DFT results

Formula, Symmetry, Case, Theory, Remark, Result, experiment
Cu2MgSiS4, Pmn21, -, SCAN, -, lattice constant a 7.530 Å; lattice constant b 6.382 Å; lattice constant c 6.157 Å, "a = 7.563, b = 6.448, c = 6.179 Å (single crystal, single-crystal X-ray diffraction, on the paper's own axes)"
Ni3Sn-type Sc3In, -, -, LDA, -, lattice constant a 6.241 Å; lattice constant c 5.067 Å, "a = 6.42, c = 5.18 Å (X-ray diffraction)"
magnesium silicide (Mg2Si), "Fm-3m, No. 225", at the r²SCAN equilibrium geometry, CAM-B3LYP, -, calculated least direct gap 5.02 eV, "smallest direct gap 2.27 eV (antifluorite, E0 transition at k = 0, tentative assignment, electroreflectance)"
TlTaS3, "Pnma, No. 62", -, RPBE, it relaxed far from the starting structure, volume 30.8 Å³/atom, volume 22.97 Å³/atom (diffraction)
PrFe4P12, Im-3, -, PBEsol, -, energy of formation -0.73 eV/atom, -
brucite (magnesium hydroxide), -, -, PBE, the highest of several in any direction, LO phonon at Γ 3747 cm⁻¹, -
YAG (YAG), "Ia-3d, No. 230", -, rVV10, -, energy of formation -3.49 eV/atom, "formation enthalpy -7177 kJ/mol (298 K, calorimetry)"
c-hafnium(IV) nitride, -, -, B3LYP, -, volume 11.2 Å³/atom, volume 10.75 Å³/atom (diffraction)
BaV2O6·H2O, "P212121, No. 19", -, rev-vdW-DF2, -, elastic constant C33 35.5 GPa; elastic constant C44 15.2 GPa; elastic constant C66 26.3 GPa, -
cubanite (CuFe2S3), -, -, LDA, it relaxed far from the starting structure, bulk modulus 113 GPa, "bulk modulus 55 GPa (orthorhombic cubanite, single crystal, 300 K, single-crystal XRD compression)"
L21 Ni2HfSn, -, -, HSE06+D3, -, Debye temperature 341 K, Debye temperature 280 K (Heusler)
CaTe2O5, "P21/c, No. 14", -, BLYP, -, lattice constant a 10.008 Å; lattice constant b 6.083 Å; lattice constant c 11.223 Å; cell angle β 112.43 degrees, -
lithium iodide (LiI), "Fm-3m, No. 225", -, RPBE, "of the electrons alone, at long wavelengths", refractive index 1.98; birefringence 0.000, refractive index 1.955 (at 589.3 nm)
manganese(II) bromide (MnBr2), "P-3m1, No. 164", -, rVV10, -, volume 26.7 Å³/atom, -
Li2In2GeS6, "Cc, No. 9", -, SCAN, -, volume 22.8 Å³/atom, "volume 22.29 Å³/atom (296 K, diffraction)"
chalcopyrite cadmium germanium arsenide, "I-42d, No. 122", -, HSE06+D3, -, volume 24.2 Å³/atom, -
CsCl-type TmZn, -, -, optB86b-vdW, -, isotropic shear modulus 35.6 GPa; isotropic Young's modulus 91.5 GPa; isotropic Poisson's ratio 0.286; elastic constant C11 100 GPa; elastic constant C12 56.6 GPa; elastic constant C13 56.6 GPa, "shear modulus 38.1 GPa (single crystal, 300 K, Hill average of measured single-crystal elastic constants), Young's modulus 97 GPa (single crystal, 300 K, Hill average of measured single-crystal elastic constants), Poisson's ratio 0.27 (single crystal, 300 K, Hill average of measured single-crystal elastic constants), C11 103 GPa (300 K), C12 55.2 GPa (at 300 K)"
rock salt lithium chloride, "Fm-3m, No. 225", at the r²SCAN equilibrium geometry, HSE06, -, calculated least direct gap 7.78 eV, "band gap 9.5 eV (rock-salt, approximate)"
B2 thallium chloride, -, -, r²SCAN-L, -, volume 28.5 Å³/atom, volume 29.68 Å³/atom (diffraction)
EuZn2P2, "P-3m1, No. 164", -, HSE06+D3, -, Debye temperature 367 K, -
ScSI, "Pmmn, No. 59", at the r2SCAN+rVV10 geometry, "r²SCAN+rVV10 with independent particles and HSE06's gap, where absorption reaches 1 per μm", "by direct transitions alone, 0.22 eV above the indirect gap", calculated optical gap 2.85 eV, -
C15 HfZn2, "Fd-3m, No. 227", -, PBEsol, -, volume 15.8 Å³/atom, volume 16.34 Å³/atom (diffraction)
β-strontium cyanamide, -, at the r²SCAN equilibrium geometry, LC-ωPBE, -, calculated least direct gap 10.61 eV, -
sulvanite-type copper niobium selenide, -, -, PBEsol, -, lattice constant a 5.591 Å, a = 5.655 Å (powder XRD)
LaVI5O16, P21/c, -, BEEF-vdW, -, volume 16.6 Å³/atom, "volume 15.52 Å³/atom (293 K, diffraction)"
CsBa2SnS4Cl, P21/c, -, SCAN, -, volume 31.3 Å³/atom, "volume 30.44 Å³/atom (153 K, diffraction)"
inverse spinel magnesium indium sulfide, "Imma, No. 74", -, B3LYP, -, calculated least direct gap 2.01 eV, -
alpha-Al2O3, R-3c, -, r²SCAN+D3, -, electronic permittivity 3.05, "electronic permittivity 3.1 (single crystal, 300 K)"
CsSc(SeO3)2, "Pnma, No. 62", -, revPBE+D3, -, lattice constant a 17.755 Å; lattice constant b 5.672 Å; lattice constant c 6.995 Å, "a = 17.48, b = 5.604, c = 6.992 Å (298 K, diffraction, on the paper's own axes)"
orthorhombic lead bromide, -, -, SCAN, -, volume 31.1 Å³/atom, volume 30.32 Å³/atom (diffraction)
rock salt calcium sulfide, "Fm-3m, No. 225", -, LAK, without LO-TO splitting, top optical phonon 227 cm-1, "highest zone-centre phonon 229 cm⁻¹ (single crystal, infrared reflection)"
PrLuSe3, Cmcm, -, B3LYP, 4f levels left out, calculated least direct gap 2.17 eV, -